Calculated properties

Within HSEsol, rhombohedral ordered Sn0.0625Ge0.1875Si0.75 [R3m, No. 160] (+1.5% equibiaxial strain in (0001)) is found to have a computed smallest direct gap of 0.830 eV.
Within revPBE, tetragonal Cu2Rh [I4/mmm, No. 139] is found to have a density of states within about 0.2 eV of the Fermi level of 1.070 states/eV per atom and a mean Fermi velocity of 3.187 10⁵ m/s.
Within PBEsol, CuAu-ordered GaP0.5As0.5 is found to have a volume of 21.3 Å³ per atom.
Ni3In2Sb2 [Cm] (-1.5% biaxial strain in the (010) plane) was studied in PBE, where its density of states within about 0.2 eV of the Fermi level equals 0.469 states/eV per atom, its energy relative to the unstrained cell equals 3.782 meV/atom and its mean in-plane stress, positive in tension equals -2.250 GPa.
Within PBE, A15 Nb3Si is found to have an energy of formation of -0.38 eV per atom.
Within PBEsol, hexagonal Rh5B4 [P63/mmc, No. 194] is found to have a lattice constant a of 3.314 Å, a lattice constant c of 20.09 Å, a density of 9.697 g/cm³, a mean distance to the nearest neighbour of 2.119 Å, a shortest distance from Rh to its first shell of neighbours of 2.068 Å and a longest distance from Rh to its first shell of neighbours of 2.274 Å. As measured, it has a = 3.306, c = 20.394 Å (hexagonal) and a density of 9.6 g/cm³ (hexagonal, theoretical density from lattice).
Within PBE, cubic TlCsF3 [Pm-3m, No. 221] is found to have a bulk modulus of 42 GPa.
monoclinic ordered Mg0.5Zn0.5GeO2 [Pm, No. 6] (Pm ordering, 42% unlike pairs) was studied in MACE-MPA-0 (machine-learned potential), where its volume equals 14.7 Å³ per atom.
TaMoC2 [P4/mmm] was studied in r²SCAN, where its bulk modulus equals 340 GPa.
SrHgTe2 [R-3m] was studied in PBEsol, where its density equals 7.047 g/cm³, its mean distance to the nearest neighbour equals 3.124 Å, its lattice constant a equals 4.517 Å, its lattice constant c equals 21.75 Å and its mean distance from the Sr site to its 6 nearest neighbours equals 3.290 Å.
Within PET-OMat-S (machine-learned potential), tetragonal Al2Mo [I4/mmm, No. 139] is found to have a lowest optical phonon at the zone centre (negative if imaginary) of 241.9 cm⁻¹.
Mg2GeSiO6 [R3] was studied in LDA, where its hole mass (harmonic mean over directions) equals 2.187 m_e.
VMo7N8 [P3m1] was studied in optB88-vdW, where its density of states within about 0.4 eV of the Fermi level equals 0.441 states/eV per atom.
tetragonal Al2InAsSb2 [I-4m2, No. 119] was studied in r²SCAN, where its computed band gap equals 0.87 eV.
cubic Mn2MoTi [Fm-3m, No. 225] was studied in revPBE, where its density of states within about 0.2 eV of the Fermi level equals 0.360 states/eV per atom and its mean Fermi velocity equals 3.449 10⁵ m/s.
Within LDA, a sheet of Si3C5 (-0.8% in-plane biaxial strain) (remark: doubtful) is found to have an electron affinity of 4.52 eV.
Within r²SCAN, orthorhombic Al3Ga3NAs5 [Pmm2, No. 25] (remark: doubtful: it includes the strain energy of another functional's geometry) is found to have an energy of formation of -0.41 eV per atom.
Within MEAM (force field), hcp Rh is found to have a volume of 13.7 Å³ per atom. Measurements on Rh (Fm-3m) find a volume of 13.75 Å³/atom (diffraction).
cubic PtFe [Pm-3m, No. 221] was studied in PBEsol (remark: not the ground state), where its volume equals 13.6 Å³ per atom. When PtFe (P4/mmm) is measured, the volume is 13.80 Å³/atom (diffraction).
Within r²SCAN, monoclinic Sn2InCu3Ag2 [Pm, No. 6] (1.5 GPa) is found to have a longest distance from In to its first shell of neighbours of 3.099 Å and a change in volume of -1.749 %.
Within PW91, cubic AlCoMnNb [F-43m, No. 216] (-1.5% equibiaxial strain in (001)) (remark: without LO-TO splitting) is found to have a top optical phonon of 339 cm⁻¹.
Within r²SCAN, tetragonal BaTiO3 [P4mm] (+1% uniaxial strain along [100], other dimensions held) (remark: doubtful) is found to have a hole mass (harmonic mean over directions) of 1.235 m_e.
Within PBE, Mg2SnSiN4 [I-4] (+1.6% uniaxial strain along [001], other dimensions held) is found to have a hole mass (harmonic mean over directions) of 1.142 m_e, an energy relative to the unstrained cell of 1.807 meV/atom and a uniaxial stress, positive in tension of 2.900 GPa.
A sheet of WMoSe4 (on the lattice of WMoS4) was studied in SCAN, where its electron affinity equals 3.73 eV.
wurtzite CuCl [P63mc] was studied in GFN1-xTB (tight binding), where its hole mass (harmonic mean over directions) equals 2.658 m_e. Measurements on CuCl (F-43m) find a hole mass of 1.8 m_e (single crystal).
Within PBEsol, trigonal VGaC2 [P3m1, No. 156] (+1% equibiaxial strain in (0001)) is found to have an energy relative to the unstrained cell of 1.938 meV/atom and a mean in-plane stress, positive in tension of 2.759 GPa.
Ag2MnCrF7 [Imma] was studied in PBE+U, where its computed gap between filled and empty bands at the mesh's k-points, which can be wider than the band gap (0 if under 0.1 eV) equals 1.22 eV.
Within r²SCAN, trigonal TiZrHfN3 [P3m1, No. 156] is found to have a lattice constant a of 3.158 Å, a lattice constant c of 7.693 Å, a density of 8.989 g/cm³, a mean distance to the nearest neighbour of 2.204 Å, a shortest distance from N to its first shell of neighbours of 2.152 Å and a longest distance from N to its first shell of neighbours of 2.308 Å.
Within HSEsol, cubic SnTiSr2O6 [Fm-3m, No. 225] (constrained to the Sr2ZrSnO6 lattice) is found to have a computed smallest direct gap of 4.216 eV.
orthorhombic MoHf3N4 [Pmn21, No. 31] was studied in PET-MAD-S 1.6 (machine-learned potential), where its volume equals 11.3 Å³ per atom.
orthorhombic GeSi2O6 [C222, No. 21] (ε_[010] = +0.5%, uniaxial) was studied in PBE (remark: doubtful), where its hole mass (harmonic mean over directions) equals 2.834 m_e.
Within PBE, trigonal BNbC2 [P3m1, No. 156] is found to have a density of states within about 0.2 eV of the Fermi level of 0.481 states/eV per atom.